With LDA, we obtain for a (112̄0)-oriented rhombohedral BaSrF₄ surface (space group R3̄m) (8.6 Å thick film) a computed smallest direct gap of 5.587 eV.

With WC+SOC, we obtain for zinc-blende GaN (space group F-43m) a computed smallest direct gap of 1.817 eV. In experiments on it, the band gap is 3.3 eV (zincblende, 0 K, direct).

Calculations on a (100)-oriented monoclinic GeSi₃ surface (space group P2/m) (6.4 Å slab, dangling bonds saturated with H) with HSE06@PBE yield a computed smallest direct gap of 2.083 eV.

Calculations on a freestanding sheet of rhombohedral In₂TeSe (space group R3m) (2-layer stack) with PBEsol+D3(BJ) yield a computed smallest direct gap of 0.845 eV.

Calculations on a (112̄0)-oriented rhombohedral AlInO₃ surface (space group R3c) (7.7 Å thick film) with PBEsol yield a computed smallest direct gap of 1.770 eV.

Calculations on ferroelectric orthorhombic ZrO₂ with HSE06@PBE yield a computed smallest direct gap of 6.024 eV. Experimentally, ZrO2 (monoclinic, P21/c) has a smallest direct gap of 5.3 eV (electron energy loss spectroscopy).

With PBE, we obtain for cubic ZnO (space group F4̄3m) a computed smallest direct gap of 0.641 eV. In experiments on ZnO (F-43m), the band gap is 3.27 eV (zinc blende).

With vdW-DF-C09, we obtain for a (112̄0)-oriented trigonal Ga₂NP surface (space group P3m1) (3.5 Å thick film) a computed smallest direct gap of 2.215 eV.

Calculations on a (112̄0) slab of ScAlN₂ (~9 Å slab cut parallel to {110} of the cubic parent structure, with In occupying the outermost Al sites) with HSE06 yield a computed smallest direct gap of 1.544 eV.

Calculations on a (110)-oriented tetragonal SiS₂ surface (13.3 Å thick film) with PBEsol yield a computed smallest direct gap of 2.380 eV.

Calculations on a (010)-oriented monoclinic InGa₃N₄ surface (space group Cm) (6.5 Å thick film) with PBEsol yield a computed smallest direct gap of 1.290 eV. Experimentally, InGa3N4 (alloy, P63mc) has a band gap of 2.55 eV (film, 105 nm, 295 K, optical transmission).

With HSE06, we obtain for rhombohedral Mg₅S₃Se₂ (space group R3m) a computed smallest direct gap of 3.671 eV.

With rev-vdW-DF2, we obtain for a sheet of SnSSe (space group P3m1) (2 layers) a computed smallest direct gap of 1.186 eV.

Calculations on a freestanding sheet of rhombohedral In₂SeS (space group R3m) (3-layer stack) with HSE06 yield a computed smallest direct gap of 1.815 eV.

Calculations on a (112̄0)-oriented ilmenite NaSbO₃ surface (space group R3̄) (5.3 Å thick film) with LDA (remark: doubtful: the cells may differ in a second way, such as a distortion that only some of them made, so their differences needn't come from the stated change) yield a computed smallest direct gap of 2.207 eV. When bulk NaSbO3 (ilmenite, R-3) is measured, the band gap is 3.6 eV.

Calculations on a (0001)-oriented hexagonal K₃P surface (space group P6₃/mmc) (10.1 Å thick film) with HSE06@PBE yield a computed smallest direct gap of 0.888 eV.

Calculations on the (100) surface of HfTiO4 (space group C2/m) (10.0 Å film) with PBEsol yield a computed smallest direct gap of 2.201 eV.

Calculations on a (001) slab of altaite (PbTe) (9.7 Å thick film) with HSE06 yield a computed smallest direct gap of 1.194 eV. When bulk PbTe (rocksalt, Fm-3m) is measured, the smallest direct gap is 0.32 eV (300 K).

Calculations on rutile HfO₂ with HSE06@PBE yield a computed smallest direct gap of 5.684 eV. As measured, HfO2 (monoclinic, P21/c) has a smallest direct gap of 5.61 eV (powder, 300 K, diffuse reflectance).

Calculations on the (10-10) surface of wurtzite GaP (space group P63mc) (13.3 Å film) with HSE06@PBE yield a computed smallest direct gap of 2.215 eV. In the lab, GaP (P63mc) shows a band gap of 2.19 eV (nanostructure, film, 10 K, photoluminescence excitation).

With HSE06, we obtain for tetragonal Al₅As₂Sb₃ (space group I4̄m2) a computed smallest direct gap of 1.504 eV.

With HSE06@PBE, we obtain for a (101̄0)-oriented hexagonal Zn₂SSe surface (space group P6₃mc) (6.8 Å thick film) a computed smallest direct gap of 2.757 eV.

With LDA, we obtain for a (0001)-oriented β-Si₃N₄ surface (5.9 Å thick film) a computed smallest direct gap of 2.207 eV. Experimentally, bulk Si3N4 (c (cubic), Fd-3m) has a band gap of 4.8 eV.

With LDA, we obtain for tetragonal GaAl₂P₃ (space group I4̄m2) a computed smallest direct gap of 1.710 eV.